DFT results

When substitutional Mo on the Ca site in CaSnO3 (calcium stannate) (R-3, No. 148) (1 of 8 replaced) is calculated with DFT-HSE06 (remark: doubtful: the moment doesn't fit the electron count, so bands are partly filled on this k-mesh), the computed largest energy gap near the Fermi level is 2.200 eV, the computed occupied-unoccupied gap is 0.000 eV, the total magnetic moment per cell is 3 Bohr magnetons and the maximum site-projected spin moment is 2.042 Bohr magnetons. Experimentally, undoped CaSnO3 (R-3) has a band gap of 4.4 eV (powder, optical absorption).
We ran DFT-HSE06 on Ga2AlAs3 (C2, No. 5) and found that its computed largest energy gap near the Fermi level is 1.787 eV and its computed occupied-unoccupied gap is 1.787 eV.
When MgSO4 (Pmn21) is calculated with DFT-HSE06, the computed largest energy gap near the Fermi level is 7.811 eV and the computed occupied-unoccupied gap is 7.811 eV.
When Cd3Ga2GeO8 (Cm) is calculated with DFT-HSE06, the computed largest energy gap near the Fermi level is 2.080 eV and the computed occupied-unoccupied gap is 2.080 eV.
We ran DFT-HSE06 on a neutral Br-site vacancy (site 2 of 2) in K2ScTlBr6 (R3, No. 146) (30-atom supercell) (remark: doubtful: the cells may differ in a second way, such as a distortion that only some of them made, so their differences needn't come from the stated change) and found that its computed largest energy gap near the Fermi level is 3.750 eV.
We ran vdW-DF-cx on Cu2MnSiSe4 (I-42m, No. 121) and found that its computed largest energy gap near the Fermi level is 0.482 eV and its computed occupied-unoccupied gap is 0.482 eV.
When InAl3As2Sb2 (Cmm2, No. 35) is calculated with DFT-r2SCAN, the computed largest energy gap near the Fermi level is 0.904 eV and the computed occupied-unoccupied gap is 0.904 eV.
When substitutional Se on the Zn site in cubic zinc nitride (1 of 24 replaced) is calculated with r2SCAN+rVV10, the computed largest energy gap near the Fermi level is 0.289 eV and the computed occupied-unoccupied gap is 0.289 eV. Experiment gives Zn3N2 (cubic anti-bixbyite, Ia-3) an optical gap of 1.35 eV (film, optical transmittance and reflectance).
We ran DFT-r2SCAN on Ge8Ru2AsP7 (P1, No. 1) (widely separated impurity pair) and found that its computed largest energy gap near the Fermi level is 1.223 eV and its computed occupied-unoccupied gap is 1.223 eV.
When substitutional Ti on the Sc site in ScInF4 (P-1, No. 2) (1 of 6 replaced) is calculated with r2SCANh, the computed largest energy gap near the Fermi level is 2.634 eV, the computed occupied-unoccupied gap is 2.634 eV, the total magnetic moment per cell is 1 Bohr magnetons and the maximum site-projected spin moment is 0.909 Bohr magnetons.
We ran DFT-HSE06 on a neutral O-site vacancy (site 3 of 5) in NaBaScSi2O7 (P21/m, No. 11) (24-atom supercell) and found that its computed largest energy gap near the Fermi level is 4.028 eV and its computed occupied-unoccupied gap is 4.028 eV.
We ran DFT (LDA) on a neutral Rh interstitial in HgRhF6 (R-3, No. 148) (32-atom supercell) and found that its computed largest energy gap near the Fermi level is 0.793 eV and its computed occupied-unoccupied gap is 0.000 eV.
When Mn substituting for Fe in K2FeC4O4 (Fddd) (1 in 4) is calculated with DFT-PBEsol, the computed largest energy gap near the Fermi level is 2.852 eV and the computed occupied-unoccupied gap is 0.204 eV.
We ran GW (G₀W₀@HSE06) on CdSe (cadmium selenide) (Pmmn, No. 59) and found that its computed largest energy gap near the Fermi level is 1.728 eV and its computed occupied-unoccupied gap is 1.728 eV. When CdSe (hexagonal, P63mc) is measured, the band gap is 1.7 eV.
We ran DFT-HSE06 on a neutral F-site vacancy in SrY2F8 (P4/mmm, No. 123) (33-atom supercell) and found that its computed largest energy gap near the Fermi level is 6.593 eV, its computed occupied-unoccupied gap is 1.592 eV, its total magnetic moment per cell is 1 Bohr magnetons and its maximum site-projected spin moment is 0.059 Bohr magnetons.
We ran DFT-HSE06 on substitutional As on the S site in BaAl2S2Se2 (Cccm, No. 66) (1 of 8 replaced) and found that its computed largest energy gap near the Fermi level is 2.086 eV, its computed occupied-unoccupied gap is 1.220 eV, its total magnetic moment per cell is 1 Bohr magnetons and its maximum site-projected spin moment is 0.401 Bohr magnetons.
When chalcopyrite CuGaSe2 (I-42d) is calculated with DD-PBE0, the computed largest energy gap near the Fermi level is 0.894 eV and the computed occupied-unoccupied gap is 0.894 eV. In the lab, CuGaSe2 (I-42d) shows a band gap of 1.68 eV (chalcopyrite, 300 K).
When a neutral K-on-Rb antisite (site 2 of 2) in Rb4KI5 (Immm) (30-atom cell) is calculated with r2SCAN+D4, the computed largest energy gap near the Fermi level is 4.407 eV and the computed occupied-unoccupied gap is 4.407 eV.
When substitutional Ir on the Sc site in monoclinic wolframite scandium niobate (1 of 8 replaced) is calculated with RS-DDH, the computed largest energy gap near the Fermi level is 3.334 eV and the computed occupied-unoccupied gap is 3.334 eV. In experiments on undoped ScNbO4 (monoclinic wolframite-type, P2/c), the band gap is 4.8 eV (powder, UV-vis diffuse reflectance).
When Cd4Hg3S6Se (R3m) is calculated with PBE0 (remark: doubtful), the computed largest energy gap near the Fermi level is 1.295 eV.
We ran BLYP on a neutral S-on-Sb antisite (site 3 of 4) in a sheet of Sb4STe5 (20-atom cell) and found that its computed largest energy gap near the Fermi level is 0.676 eV and its computed occupied-unoccupied gap is 0.000 eV.
We ran GW (G₀W₀@r2SCAN) on a neutral S vacancy (4-fold site) in MgMnBi2S4Cl2 (C2/m) (30-atom cell) (remark: not the ground state) and found that its computed largest energy gap near the Fermi level is 1.789 eV and its computed occupied-unoccupied gap is 1.789 eV.
When a neutral Cd-site vacancy (site 4 of 6) in Cd6S4SeTe (P3m1, No. 156) (36-atom supercell) is calculated with HSEsol, the computed largest energy gap near the Fermi level is 0.875 eV and the computed occupied-unoccupied gap is 0.000 eV.
We ran DFT-HSE06 on substitutional Cd on the In site in ZnInNO (Pmc21, No. 26) (1 of 8 replaced) and found that its computed largest energy gap near the Fermi level is 0.411 eV, its computed occupied-unoccupied gap is 0.407 eV, its total magnetic moment per cell is 1 Bohr magnetons and its maximum site-projected spin moment is 0.303 Bohr magnetons.